Simulation summary

formula  symmetry  system  theory  remark  result  observed
CrPdO2  R-3m, No. 166  -  r2SCANh  -  bulk modulus 196 GPa  -
full-Heusler GaVCo2  -  -  revPBE  -  spin moment of Co 0.97 μB; spin moment of V 0.16 μB  -
CuTm2BaO5  Pnma, No. 62  -  revPBE  in its own antiferromagnetic order; 4f moments left out  net moment 0.00 μB/atom  -
2H-WSe2  P63/mmc  -  r2SCANh  -  energy of formation -0.63 eV/atom  formation enthalpy -190 kJ/mol (at 298 K)
LiF  -  at the r2SCAN+rVV10 geometry  r2SCAN meta-GGA  -  electronic permittivity 2.00  electronic permittivity 1.92 (rocksalt, long-wavelength electronic)
delta-Er2S3  P2_1/m, No. 11  -  DFT (PBE)  -  lattice constant a 10.112 Å; lattice constant c 17.551 Å; cell angle β 98.62 degrees  -
orpiment (As2S3)  -  -  B3LYP  it relaxed far from the starting structure  volume 36.1 Å³/atom  volume 23.14 Å³/atom (diffraction)
Fe2MnGa  Fm-3m  -  DFT (PBE)  -  lattice constant a 5.693 Å  -
CoLuC2  Amm2, No. 38  -  PBE0  -  lattice constant a 3.418 Å; lattice constant b 4.417 Å; lattice constant c 5.982 Å  a = 3.421, b = 4.488, c = 5.989 Å (295 K, powder X-ray diffraction, on the paper's own axes)
MgBaF4  Cmc2_1, No. 36  -  r2SCANh  of the electrons alone, at long wavelengths  refractive index 1.48; birefringence 0.0273  refractive index 1.4492 (single crystal, at 587.725 nm, least principal value, 295 K)
orthorhombic VCuLiO4  -  -  B3LYP  -  calculated least direct gap 3.65 eV  optical gap 2.15 eV (single crystal, along b, ellipsometry on cooling)
CdCs2Ge3S8  P2_12_12_1, No. 19  -  LAK  -  lattice constant a 7.562 Å; lattice constant b 12.781 Å; lattice constant c 17.377 Å  a = 7.419, b = 12.51, c = 17.084 Å (293 K, diffraction, on the paper's own axes)
InKS2  C2/c, No. 15  -  SCAN  -  lattice constant a 11.041 Å; lattice constant b 11.041 Å; lattice constant c 14.991 Å; cell angle β 100.65 degrees  -
C14 Mn2Sc  -  -  LAK  -  volume 18.8 Å³/atom  -
USi2  I4_1/amd, No. 141  -  MS2  -  lattice constant a 3.849 Å; lattice constant c 13.894 Å  a = 3.98 Å (X-ray diffraction)
K2WO4  C2/m  -  PBE+D3  -  lattice constant a 12.392 Å; lattice constant b 6.119 Å; lattice constant c 7.554 Å; cell angle β 115.75 degrees  a = 12.39, b = 6.105, c = 7.56 Å (crystal structure determination, on the paper's own axes)
fluorite-type SrCl2  Fm-3m, No. 225  -  HSE06+D3  -  calculated least direct gap 6.81 eV  band gap 7.5 eV (Cl K and L2)
SbSeI  Pnma, No. 62  -  rVV10  -  lattice constant a 8.854 Å; lattice constant b 4.212 Å; lattice constant c 10.683 Å  a = 8.698, b = 4.127, c = 10.412 Å (structure determination, on the paper's own axes)
CdO  Fm-3m  -  r2SCANh  -  static permittivity 16.7  static permittivity 21.9
CsIO3  R3m  -  vdW-DF-cx  -  energy of formation -1.06 eV/atom  CsIO3 (phase not stated): formation enthalpy -526.3 kJ/mol, or -1.091 eV/atom (298 K)
orthorhombic BaI2  Pnma, No. 62  -  RPBE  it relaxed far from the starting structure  calculated band gap 3.89 eV  -
wadeite-type K2Si4O9  -  -  HSEsol  -  volume 11.8 Å³/atom  volume 12.00 Å³/atom (diffraction)
Pb5S2I6  C2/m, No. 12  -  SCAN  -  volume 36.8 Å³/atom  volume 35.26 Å³/atom (diffraction)
antiperovskite Fe4N  -  -  optB88-vdW  -  spin moment of Fe 2.95 μB  ordered moment 2.01 μB (γ', for Fe, Fe(II) face-centre site, neutron or hyperfine field)
CuY2BaO5  Pnma, No. 62  -  r2SCANh  -  volume 13.6 Å³/atom  volume 13.66 Å³/atom (diffraction)
L12 Pt3Sc  Pm-3m, No. 221  -  optB86b-vdW  -  lattice constant a 3.979 Å  a = 3.958 Å (ordered Cu3Au type)
Fe2GeO4  Fd-3m, No. 227  -  BLYP  -  energy of formation -1.30 eV/atom  -
CoSb2O6  P4_2/mnm, No. 136  -  DFT-LDA  -  volume 11.0 Å³/atom  volume 11.14 Å³/atom (diffraction)
wurtzite InN  P63mc  -  DFT (PBEsol)  -  longitudinal speed of sound 5.48 km/s; transverse speed of sound 2.80 km/s; Debye temperature 374 K  Debye temperature 660 K (calorimetric, fit over narrow temperature range, heat capacity Debye fit)
defect chalcopyrite Ga2HgS4  -  -  DFT-LDA  -  energy of formation -0.59 eV/atom  -
spinel In2CdO4  -  -  vdW-DF2  -  energy of formation -1.60 eV/atom  -
defect chalcopyrite HgGa2Se4  I-4  -  revPBE  -  energy of formation -0.46 eV/atom  -